Simulation summary

Within DFT-r2SCAN, Y2Ga7 in P-3m1 is found to have a shear modulus G of 32 GPa and a Young's modulus of 86 GPa. Within DFT-r2SCAN, a B2 YCu(2 1 1) slab is found to have a work function φ of 3.07 eV. Within r2SCAN+DMFT at 600 K with a fixed double counting, ZrCoSi in #62 (double counting: fixed, kelvin: 600) is found to have a magnetic-ion contribution to the states at the poorer edge of the DMFT gap (0 if there is no gap or a wide band sets it) of 0.00 %. Within DFT-r2SCAN, a B2 YRh(1 1 0) slab is found to have an E_ads(O) from r2SCAN of -2.04 eV, an E_ads(C) from r2SCAN of 1.54 eV and a r²SCAN adsorption energy difference ΔE_C* − ΔE_O* of 3.581 eV. Bi₁₇W₃O₃₄ in #1 was studied in DFT-r2SCAN, where its atomic volume equals 16.2 A^3/atom. Within r2SCAN+D4, NbSeS in Pnma is found to have a formation energy from the elements of -1.12 eV per atom. a HgCd₂SeS₂(1 3 2) slab in #44 was studied in r2SCAN+rVV10, where its surface formation energy equals 0.47 J/m^2. Rb2CuTaS4 in Fddd was studied in DFT-r2SCAN, where its atomic volume equals 28.6 A^3/atom. Experimentally, it has a volume of 28.19 Å³/atom (diffraction). Within GW (G₀W₀@r2SCAN), La₄Bi₂O₉ in #1 (start: r²SCAN) is found to have a calculated band gap Eg of 4.15 eV. Within DFT-HSE06, 1T-SnSeS is found to have a calculated Eg^dir of 2.19 eV. Sr₃Ge₂O₇ in #139 (spin-unpolarized) was studied in DFT-r2SCAN, where its atomic volume equals 12.1 A^3/atom. Within r2SCANh, Ba₈Pt₈Te₈SeO₄₇ in #1 is found to have a calculated band gap including spin-orbit coupling of 3.10 eV, a ρ of 6.70 g/cm3 and an energy relative to competing phases of 31 meV per atom. Ba2YFeO5 in P21/c was studied in r2SCAN+U, where its bulk modulus B equals 79 GPa. Within DFT-HSE06, Ba₄Ti₃O₁₀ in #42 is found to have a calculated Eg^dir of 4.08 eV and a calculated band gap including spin-orbit coupling of 3.84 eV. Zr₃Zn in #139 was studied in DFT-PBEsol, where its shear modulus G equals 39 GPa and its Young's modulus equals 105 GPa. Cd₆MnO₈ in #225 was studied in DFT-r2SCAN, where its maximum local magnetic moment equals 2.62 μB, its magnetisation μ0M equals 0.00 T and its energy gain of the FM state over the most stable alternative spin configuration equals -4 meV per magnetic atom.